At the PET-OMAD-S (machine-learned potential) level, Ge2PbSiN4 (I-4) shows a formation energy of -0.05 eV per atom.
At the SevenNet-l3i5 (machine-learned potential) level, BCT-zinc monoxide (at 6 gigapascals) shows a volume of 12.4 Å³ per atom. Experiment gives ZnO (P63mc) at ambient pressure a volume of 11.80 Å³/atom (diffraction).
At the PBE level, rhombohedral Co3 Ir1 Si4 (R3, #146) shows a lattice constant a of 6.403 Å, a lattice constant c of 7.861 Å, a density of 8.590 g/cm³, a mean distance to the nearest neighbour of 2.345 Å, a shortest distance from Co to its first shell of neighbours of 2.319 Å and a longest distance from Co to its first shell of neighbours of 2.815 Å.
According to PBE, anti-Ruddlesden-Popper Sr4Sb2O (I4/mmm) has an elastic constant C13 of 22.22 GPa, an elastic constant C33 of 72.33 GPa, an elastic constant C44 of 24.00 GPa, a Poisson's ratio (Hill average) of 0.226, a longitudinal speed of sound in a polycrystal of 4.104 km/s and a transverse speed of sound in a polycrystal of 2.442 km/s.
According to PBEsol, cubic Al1 La3 (Pm-3m, #221) (in the unit cell of La3Sn) has a mean distance to the nearest neighbour of 3.496 Å and a mean distance from the Al site to its 12 nearest neighbours of 3.496 Å.
At the GW (G0W0@PBE) level, rock-salt YN (Fm-3m) shows a theoretical smallest direct gap of 1.091 eV. Experiment gives it a smallest direct gap of 1.45 eV (powder, optical absorption edge).
At the PBE level, Na3As-type tripotassium arsenide shows a bulk modulus of 13 GPa.
At the MACE-MPA-0 (machine-learned potential) level, tetragonal Cs2 Ga1 In1 Se4 (I-42m, #121) shows a formation energy of -0.93 eV per atom.
According to PBEsol, monoclinic Ge2 Hf1 N4 (Cc, #9) (+1% (100) biaxial strain) has an energy relative to the unstrained cell of 2.692 meV/atom and a mean in-plane stress, positive in tension of 3.669 GPa.
At the LDA (VWN) level, Al3Sn (P63/mmc) shows a density of states within about 0.2 eV of the Fermi level of 0.513 states/eV per atom.
At the PBEsol level, InB5Al2N8 (I-4m2) shows a theoretical smallest direct gap of 2.988 eV.
According to PBE+U, ScMn2F8 (I-42m) has a magnetic moment of 0.82 μB per atom.
At the PBE level, hexagonal GaAs (gallium monoarsenide) (P6_3mc, #186) (in the unit cell of GaP) (remark: without LO-TO splitting) shows a highest zone-center phonon of 294 cm⁻¹. When GaAs (P63mc) is measured, the highest zone-centre phonon is 267 cm⁻¹ (nanostructure, Raman scattering at room temperature).
At the GFN1-xTB (tight binding) level, cubic Al1 Ga3 N4 (P-43m, #215) (+1% (001) biaxial strain) shows a volume of 12.9 Å³ per atom.
At the r²SCAN level, hexagonal Al1 Cr1 N2 Ti4 (P-6m2, #187) (uniaxial [0001] strain of +1%, laterally clamped) shows a density of states within about 0.2 eV of the Fermi level of 0.544 states/eV per atom, a spin polarisation near the Fermi level of 13.03 % and a largest spin moment on one atom of 2.950 μB.
According to GW (G0W0@PBE), hexagonal K1 Nb1 Se2 (P6_3/mmc, #194) (-3% (0001) biaxial strain) has a theoretical smallest direct gap of 1.635 eV.
At the PBEsol level, trigonal Mg2 S3 Se1 Zn2 (P3m1, #156) shows a shear modulus (Hill average) of 22.62 GPa, a Young's modulus (Hill average) of 60.70 GPa, an elastic constant C11 of 98.03 GPa, an elastic constant C12 of 50.59 GPa and an elastic constant C13 of 41.91 GPa.
At the r²SCAN level, monoclinic O8 Ti1 V2 W1 (Pm, #6) ([010]–[001] shear strain: +5.4%) shows a magnetic moment of 0.28 μB per atom.
According to PBE, cubic B1 Fe4 Mg8 (Fd-3m, #227) has a largest spin moment on one atom of 2.130 μB.
At the PBEsol level, trigonal S1 Se1 Te1 Zn3 (P3m1, #156) shows a lattice constant a of 4.028 Å, a lattice constant c of 9.870 Å, a density of 5.206 g/cm³, a mean distance to the nearest neighbour of 2.410 Å, a shortest distance from Te to its first shell of neighbours of 2.550 Å and a longest distance from Te to its first shell of neighbours of 2.622 Å.
At the LDA level, trigonal Ag1 Cl6 Cu5 (P3m1, #156) shows a theoretical band gap of 0.37 eV.
At the LDA level, rhombohedral Al1 Ga4 In3 P8 (R3m, #160) shows a shear modulus (Hill average) of 43.90 GPa, a Young's modulus (Hill average) of 111.6 GPa, an elastic constant C11 of 145.4 GPa, an elastic constant C12 of 50.64 GPa and an elastic constant C13 of 44.14 GPa.
According to PBEsol, hexagonal VN (vanadium(III) nitride) (P6_3mc, #186) (in the unit cell of AlN) has an elastic constant C44 of 41.01 GPa.
According to r²SCAN+rVV10, a sheet of CaPb3I8 (+1.5% biaxial strain in its plane) has a lowest optical phonon at the zone centre (negative if imaginary) of 24.77 cm⁻¹.